Simulation summary

| Formula | Symmetry | System | Functional | Remark | Result | observed |
|---|---|---|---|---|---|---|
| Zn4GeS6 | Cc | - | MACE-MPA-0 (machine-learned potential) | - | Hill shear modulus 27.55 GPa; Hill-averaged Young's modulus 69.02 GPa | - |
| Na3V6N11 | P4bm | P = 10 GPa | SevenNet-l3i5+D3(BJ) (machine-learned potential) | - | volume per atom 11 Å³ per atom | - |
| ordered ScGa0.5Al0.5O3 | R3 | - | GGA-PBE | - | theoretical band-gap energy 4.5 eV | - |
| ordered In1.5Al0.5O3 | R3 | (0001) biaxial strain, ε = -1.6% | DFT-LDA | - | (0001) out-of-plane strain 1.593 % | - |
| rock-salt ZrN | Fm-3m | +2% biaxial strain in the (001) plane | GGA-PBEsol | - | electronic density of states near the Fermi level (within about 0.2 eV) 0.337 states/eV per atom; average Fermi velocity 9.937 10⁵ m/s; energy difference ΔE with respect to the unstrained lattice 17.98 meV per atom; mean in-plane stress σ_∥ (positive = tensile) 11.59 GPa | - |
| ordered Ga0.5Al0.5N | P3m1 | P3m1 chemical order, 50% hetero-pairs | DFT-LDA | - | theoretical band-gap energy 3.0 eV | - |
| VNbO4 | Cmmm | - | SCAN | doubtful: it includes the strain energy of another functional's geometry | energy per atom referenced to the Pc structure 36.78 meV per atom | - |
| DyPr2Ni3Ge6 | R-3m | - | GGA-PBE | - | volume per atom 18 Å³ per atom | - |
| B2CoNi | P4/mmm | - | MACE-MPA-0 (machine-learned potential) | - | softest optical mode frequency at q = 0 (negative if unstable) 138.6 cm^-1 | - |
| Na3Cr3VO8 | C2/m | - | r²SCAN | - | largest atomic spin magnetic moment 2.860 μB | - |
| SnPb3SSe2Te | Pmmm | - | GGA-PBEsol | - | volume per atom 28 Å³ per atom | - |
| PtNiGe | Pm | - | PET-OMat-S (machine-learned potential) | - | Hill shear modulus 23.18 GPa; Hill-averaged Young's modulus 66.13 GPa | - |
| MgBeZn2S4 | R3m | - | GGA-PBEsol | - | hole effective mass m_h* harmonically averaged over directions 0.518 m_e; Hill shear modulus 30.35 GPa; Hill-averaged Young's modulus 80.26 GPa; second-order elastic constant C11 121.0 GPa; second-order elastic constant C12 52.63 GPa | - |
| SrMnBi2 | I-4m2 | - | PW91 | - | largest atomic spin magnetic moment 3.810 μB | SrMnBi2 (I4/mmm): ordered moment = 3.75 μB (for Mn, at 10 K, by neutron diffraction, on a single crystal) |
| Cs2PbSnF6 | P4/mmm | - | DFT-LDA | - | CBM effective mass 0.38 m_e | - |
| MgSiN2 | R3m | (0001) biaxial strain, ε = +1.5% | GGA-PBE | - | energy difference ΔE with respect to the unstrained lattice 5.523 meV per atom; mean in-plane stress σ_∥ (positive = tensile) 5.310 GPa | - |